crystal	space group	system	theory	result	experiment
NaCl-type LiI	-	-	PBE	length of lattice vector a 6.017 Å; mass per unit volume 4.081 g/cm^3; average nearest-neighbor distance ⟨d$_{NN}$⟩ 3.009 Å	a = 6.012 Å (300 K), density = 4.08 g/cm³ (theoretical density)
ZrNbP	Pnma	+2.4% biaxial strain in the (001) plane	PBEsol	length of lattice vector a 6.993 Å; lattice parameter b 3.625 Å; unit cell dimension c 8.123 Å; mass per unit volume 6.938 g/cm^3; average nearest-neighbor distance ⟨d$_{NN}$⟩ 2.616 Å; shortest Nb–X distance (X in the first shell) 2.544 Å	ZrNbP (Pnma): a = 6.89, b = 3.573, c = 8.358 Å (Guinier X-ray powder diffraction, on the paper's own axes)
zincblende ZnO	-	(111) biaxial strain, ε = +1%	PBE	length of lattice vector a 4.637 Å; mass per unit volume 5.422 g/cm^3; average nearest-neighbor distance ⟨d$_{NN}$⟩ 2.005 Å; shortest O–X distance (X in the first shell) 2.005 Å; longest O–neighbour distance in the first coordination sphere 2.009 Å; lattice strain Δd/d$_0$ of the (111) planes -0.809 %	unstrained ZnO (zinc blende, F-43m): a = 4.463 Å; unstrained ZnO (zincite, P63mc): density = 5.68 g/cm³ (specific gravity)
Ni$_2$NbAsO$_7$	Cm, monoclinic	-	PBE+U	length of lattice vector a 6.361 Å; lattice parameter b 8.864 Å; unit cell dimension c 5.145 Å; β angle of the conventional unit cell 99.70 degrees	-
zirconium manganese cobalt telluride (Zr$_{12}$MnCoTe$_4$)	P$\bar{6}$2m, hexagonal	(0001) biaxial strain, ε = +1%	LDA	length of lattice vector a 7.756 Å; unit cell dimension c 7.016 Å; mass per unit volume 7.809 g/cm^3; average nearest-neighbor distance ⟨d$_{NN}$⟩ 2.768 Å; shortest Mn–X distance (X in the first shell) 2.552 Å; longest Mn–neighbour distance in the first coordination sphere 2.552 Å	-
CoNi4Si10	R-3m	+2% uniaxial strain along [0001]	PBEsol	length of lattice vector a 3.774 Å; unit cell dimension c 47.38 Å; mass per unit volume 4.897 g/cm^3; average nearest-neighbor distance ⟨d$_{NN}$⟩ 2.312 Å; shortest Si–X distance (X in the first shell) 2.288 Å; longest Si–neighbour distance in the first coordination sphere 2.664 Å	-
CuAu-ordered Ga2AsSb	P-4m2	+2% biaxial strain in the (001) plane	PBEsol	length of lattice vector a 4.261 Å; unit cell dimension c 5.785 Å; mass per unit volume 5.314 g/cm^3; average nearest-neighbor distance ⟨d$_{NN}$⟩ 2.550 Å; shortest Sb–X distance (X in the first shell) 2.630 Å; longest Sb–neighbour distance in the first coordination sphere 2.630 Å	-
In$_3$SbBi$_2$	Pmm2, orthorhombic	(001) biaxial strain, ε = +2%	PBEsol	length of lattice vector a 4.900 Å; lattice parameter b 14.99 Å; unit cell dimension c 4.745 Å; mass per unit volume 8.425 g/cm^3; average nearest-neighbor distance ⟨d$_{NN}$⟩ 3.072 Å; shortest Sb–X distance (X in the first shell) 3.042 Å	-
La5Cr3P	P63/mcm	-	PBE	length of lattice vector a 9.409 Å; unit cell dimension c 6.824 Å	-
lanthanum yttrium nitride (LaY$_4$N$_5$)	R$\bar{3}$m, rhombohedral	-	PBE	length of lattice vector a 3.520 Å; unit cell dimension c 43.33 Å; mass per unit volume 6.049 g/cm^3; average nearest-neighbor distance ⟨d$_{NN}$⟩ 2.482 Å; shortest La–X distance (X in the first shell) 2.585 Å; longest La–neighbour distance in the first coordination sphere 2.585 Å	-
Fe$_6$GaSn intermetallic	P$\bar{6}$m2, hexagonal	external pressure of 5 GPa	PBE	length of lattice vector a 5.260 Å; unit cell dimension c 4.232 Å; mass per unit volume 8.573 g/cm^3; average nearest-neighbor distance ⟨d$_{NN}$⟩ 2.517 Å; shortest Fe–X distance (X in the first shell) 2.434 Å; longest Fe–neighbour distance in the first coordination sphere 2.825 Å	-
Hf$_2$Nb intermetallic	P$\bar{3}$m1, trigonal	external pressure of 4 GPa	PBE	length of lattice vector a 3.178 Å; unit cell dimension c 14.13 Å; mass per unit volume 12.09 g/cm^3; average nearest-neighbor distance ⟨d$_{NN}$⟩ 2.916 Å; shortest Hf–X distance (X in the first shell) 2.954 Å; longest Hf–neighbour distance in the first coordination sphere 3.178 Å	-
Li3N-type Na$_3$N	-	-	PBEsol	length of lattice vector a 4.429 Å; unit cell dimension c 4.718 Å; mass per unit volume 1.719 g/cm^3; average nearest-neighbor distance ⟨d$_{NN}$⟩ 2.458 Å; shortest N–X distance (X in the first shell) 2.359 Å; longest N–neighbour distance in the first coordination sphere 2.557 Å	-
silver gold telluride (AgAuTe)	Fddd, orthorhombic	-	PBEsol	length of lattice vector a 10.00 Å; lattice parameter b 10.93 Å; unit cell dimension c 11.16 Å; mass per unit volume 9.411 g/cm^3; average nearest-neighbor distance ⟨d$_{NN}$⟩ 2.660 Å	-
marcasite FeS$_2$	Pnnm, orthorhombic	uniaxially strained by +1.6% along [001]	LDA	length of lattice vector a 4.321 Å; lattice parameter b 5.303 Å; unit cell dimension c 3.380 Å; mass per unit volume 5.144 g/cm^3; average nearest-neighbor distance ⟨d$_{NN}$⟩ 2.180 Å; shortest Fe–X distance (X in the first shell) 2.180 Å	FeS2 (marcasite, Pnnm): a = 4.447, b = 5.429, c = 3.385 Å (single crystal, 160 K, Pnnm setting, single-crystal X-ray diffraction, on the paper's own axes); unstrained FeS2 (marcasite, Pnnm): density = 4.87 g/cm³ (298 K)
hafnium vanadium oxide (HfVO$_4$)	P$\bar{4}$m2, tetragonal	external pressure of 20 GPa	PBE	length of lattice vector a 3.402 Å; unit cell dimension c 4.908 Å; mass per unit volume 8.576 g/cm^3; average of the 4 shortest interatomic distances from the V site 1.942 Å	-
YPbPS	P4/mmm, tetragonal	(001) biaxial strain, ε = +1.2%	PBE	length of lattice vector a 4.155 Å; unit cell dimension c 5.817 Å; mass per unit volume 5.939 g/cm^3; average nearest-neighbor distance ⟨d$_{NN}$⟩ 2.908 Å; shortest S–X distance (X in the first shell) 2.908 Å; longest S–neighbour distance in the first coordination sphere 2.938 Å	-
half-Heusler TiCoAs	F-43m	at 10 GPa	PBEsol	length of lattice vector a 5.447 Å; mass per unit volume 7.468 g/cm^3; average nearest-neighbor distance ⟨d$_{NN}$⟩ 2.359 Å; shortest Co–X distance (X in the first shell) 2.359 Å; longest Co–neighbour distance in the first coordination sphere 2.359 Å; ΔV/V$_0$ -4.823 %	-
AgNbS3	R3c	-	PBEsol	length of lattice vector a 6.341 Å; unit cell dimension c 16.90 Å; mass per unit volume 5.029 g/cm^3; average nearest-neighbor distance ⟨d$_{NN}$⟩ 2.366 Å	-
A-type Pr$_2$O$_3$	-	uniaxially strained by -4.5% along [1$\bar{1}$00]	PBE	length of lattice vector a 3.733 Å; unit cell dimension c 6.107 Å; mass per unit volume 7.175 g/cm^3; average nearest-neighbor distance ⟨d$_{NN}$⟩ 2.326 Å; shortest Pr–X distance (X in the first shell) 2.289 Å; longest Pr–neighbour distance in the first coordination sphere 2.756 Å	unstrained Pr2O3 (trigonal, P-3m1): a = 3.859, c = 6.008 Å, density = 6.88 g/cm³
yttrium scandium tantalum oxide (YScTa$_2$O$_8$)	P2, monoclinic	(001) biaxial strain, ε = +1%	PBEsol	length of lattice vector a 5.011 Å; lattice parameter b 5.707 Å; unit cell dimension c 5.137 Å; mass per unit volume 7.060 g/cm^3; average nearest-neighbor distance ⟨d$_{NN}$⟩ 1.969 Å; shortest Sc–X distance (X in the first shell) 2.104 Å	-
yttrium indium aluminum nitride (YInAlN$_3$)	P4mm, tetragonal	external pressure of 3 GPa	PBEsol	length of lattice vector a 3.277 Å; unit cell dimension c 13.27 Å; mass per unit volume 6.357 g/cm^3; average nearest-neighbor distance ⟨d$_{NN}$⟩ 2.130 Å; shortest N–X distance (X in the first shell) 2.025 Å; longest N–neighbour distance in the first coordination sphere 2.578 Å	-
Pd6GeSi2	P-6	at 6 GPa	PBEsol	length of lattice vector a 6.509 Å; unit cell dimension c 3.384 Å; mass per unit volume 10.26 g/cm^3; average nearest-neighbor distance ⟨d$_{NN}$⟩ 2.458 Å; shortest Ge–X distance (X in the first shell) 2.424 Å; longest Ge–neighbour distance in the first coordination sphere 2.698 Å	-
ScAu$_2$ intermetallic	P6/mmm, hexagonal	external pressure of 3 GPa	r2SCAN	length of lattice vector a 4.613 Å; mass per unit volume 13.16 g/cm^3; average nearest-neighbor distance ⟨d$_{NN}$⟩ 2.777 Å	-